LDA run on cubic PbTiO₃ (space group Pm3̄m), under an applied pressure of 5 GPa finished: a-axis lattice constant = 3.854 Å, density ρ = 8.789 g/cm3, average nearest-neighbor distance = 2.087 Å, average distance from the Ti site to its 6 nearest neighbors = 1.927 Å [expt.: PbTiO3 (cubic perovskite, Pm-3m) at ambient pressure: a = 3.964 Å (cubic phase); PbTiO3 (perovskite, P4mm) at ambient pressure: density = 8.014 g/cm³ (from unit-cell volume)]
vdW-DF-cx run on trigonal ZnSiN₂ (space group P3m1) finished: lowest optical phonon frequency at Γ (imaginary shown as negative) = 160.4 cm^-1
r2SCAN run on rhombohedral AlBNAs (space group R3m) finished: density ρ = 4.072 g/cm3, average nearest-neighbor distance = 1.886 Å, a-axis lattice constant = 2.989 Å, cell length c = 40.07 Å, mean first-shell distance ⟨R⟩ for the As site = 1.990 Å
PBE+D3(BJ) run on 4H-SnS2 (space group P63mc), +1.6% biaxial strain in the (0001) plane finished: a-axis lattice constant = 3.727 Å, cell length c = 11.50 Å, density ρ = 4.390 g/cm3, average nearest-neighbor distance = 2.599 Å, shortest bond length from S to its first coordination sphere = 2.598 Å, longest S–neighbour distance in the first coordination sphere = 2.600 Å [expt.: unstrained SnS2 (berndtite, P-3m1): density = 4.5 g/cm³ (synthetic); unstrained SnS2 (berndtite-4H, P63mc): a = 3.65, c = 11.8 Å]
PBEsol run on monoclinic ordered KSn₀.₅Ge₀.₅Cl₃ (space group Pm), under biaxial strain of -1.5% in the (100) plane finished: me* = 1.18 mₑ
PBEsol run on monoclinic ordered Mo₀.₇₅W₀.₂₅O₂ (space group P2/m) finished: average distance from the Mo site to its 6 nearest neighbors = 2.010 Å
RPBE run on tetragonal IrCuAl₂ (space group P4/mmm) (remark: doubtful: it includes the strain energy of another functional's geometry) finished: E_f = -0.55 eV atom⁻¹
PBE run on Ba2ZrTiO6 (space group Fm-3m) finished: structural energy difference relative to the P4mm form = 4.90 meV per atom
PBEsol run on A-type Lu₂O₃ (space group P3̄m1), +1.5% biaxial strain in (0001), no Poisson relaxation finished: average nearest-neighbor distance = 2.242 Å, shortest bond length from Lu to its first coordination sphere = 2.169 Å, longest Lu–neighbour distance in the first coordination sphere = 2.532 Å
optB88-vdW run on TiNiSi-type MnNiGe, +3.6% [010] uniaxial strain, lateral dimensions fixed finished: magnetic moment = 1.00 μ_B/atom
PBE run on Sc4AlN5 (space group I4/mmm), +2% uniaxial strain along [100] finished: E_strain = 4.787 meV per atom, uniaxial stress (tension positive) = 7.131 GPa
vdW-DF-C09 run on HfTi3N4 (space group Cmmm) finished: density of electronic states g(E) within roughly 0.2 eV on either side of the Fermi level = 0.407 states/eV per atom
r2SCAN run on rhombohedral Pb₇S₄Se₃ (space group R3m) (remark: doubtful: it includes the strain energy of another functional's geometry) finished: energy difference ΔE with respect to the R3̄m arrangement having 29% dissimilar-atom pairs = 0.032 meV per atom
PBEsol run on hexagonal InFeO₃ (space group P6₃/mmc), under biaxial strain of -3% in the (0001) plane finished: mean atomic volume = 10.8 Å3/atom [expt.: unstrained InFeO3 (P63/mmc): volume = 11.67 Å³/atom (296 K, diffraction)]
HSE06+D3(BJ)-ATM run on orthorhombic ordered Hf₀.₂₅Zr₀.₂₅Ti₀.₅O₂ (space group Pmm2) finished: computed Eg (direct) = 3.742 eV
PBE0@PBE run on monoclinic GaAl₅P₆ (space group Cm), under biaxial strain of +3% in the (100) plane finished: computed E_gap = 2.55 eV
PET-OMat-S (machine-learned potential) run on α-GeTe (space group R3m) (remark: without LO-TO splitting) finished: ω_max(Γ) = 147 cm^-1 [expt.: highest zone-centre phonon = 127 cm⁻¹ (rhombohedral ferroelectric, Raman scattering)]
rSCAN run on alpha-Fe₂O₃, under biaxial strain of +1.5% in the (0001) plane finished: magnetic moment = 0.00 μ_B/atom [expt.: unstrained Fe2O3 (α (hematite), R-3c): saturation moment per atom = 0.002 μB (in a saturating field, along perpendicular to [111], weak ferromagnetic moment of canted antiferromagnet)]
PET-OMat-S (machine-learned potential) run on thortveitite-type In₂Ge₂O₇, under biaxial strain of +3% in the (001) plane finished: mean atomic volume = 13.9 Å3/atom [expt.: unstrained In2Ge2O7 (C2/m): volume = 12.54 Å³/atom (diffraction)]
PBEsol run on Ti4CoIr3Sb4 (space group P-43m) finished: mean atomic volume = 18.4 Å3/atom
EAM (force field) run on trigonal Co₁₁Pd₃ (space group P3m1), under biaxial strain of +1.2% in the (0001) plane finished: mean atomic volume = 12.2 Å3/atom
PBEsol run on Ti7IrSi8 (space group Pm), +1% biaxial strain in the (001) plane, other dimensions held finished: average nearest-neighbor distance = 2.488 Å, shortest bond length from Ti to its first coordination sphere = 2.514 Å, longest Ti–neighbour distance in the first coordination sphere = 2.743 Å
PBEsol run on tetragonal Fe₂Pt₃Ni₃ (space group P4mm), uniaxial strain ε = -1% along [001] (remark: doubtful) finished: ⟨ε⊥⟩ = 0.306 %
LDA run on monoclinic TiSi₃O₈ (space group C2/m) (remark: doubtful: it includes the strain energy of another functional's geometry) finished: E_f = -3.18 eV atom⁻¹
PBEsol run on cubic Na₂Cd₃Te₄ (space group P4̄3m), under an applied pressure of 1.5 GPa finished: lowest optical phonon frequency at Γ (imaginary shown as negative) = 30.63 cm^-1
rVV10 run on CdCl2-type MnCl₂ (remark: not the ground state) finished: lowest optical phonon frequency at Γ (imaginary shown as negative) = 132.7 cm^-1
LDA (VWN) run on trigonal ordered Hg₀.₅Zn₀.₅S (space group P3m1), under biaxial strain of -2.4% in the (0001) plane finished: computed Eg (direct) = 0.208 eV
PBEsol run on tetragonal AgAu₂ (space group I4/mmm) finished: density ρ = 16.32 g/cm3, average nearest-neighbor distance = 2.876 Å, a-axis lattice constant = 2.886 Å, cell length c = 12.27 Å, average distance from the Au site to its 12 nearest neighbors = 2.892 Å
PET-MAD-S 1.6 (machine-learned potential) run on hexagonal SrCuSb (space group P6₃/mmc), under biaxial strain of +2% in the (0001) plane finished: E_strain = 7.869 meV per atom, ⟨σ∥⟩ (tension positive) = 2.356 GPa
LDA run on cubic LiMgIn₂ (space group F4̄3m) (remark: doubtful: it includes the strain energy of another functional's geometry) finished: E_f = -0.13 eV atom⁻¹
PET-OMat-S (machine-learned potential) run on Zn2SeTe (space group P3m1), +1.5% biaxial strain in the (11-20) plane finished: lowest optical phonon frequency at Γ (imaginary shown as negative) = 44.67 cm^-1
LDA run on CdO, nanosheet (remark: without LO-TO splitting) finished: ω_max(Γ) = 386 cm^-1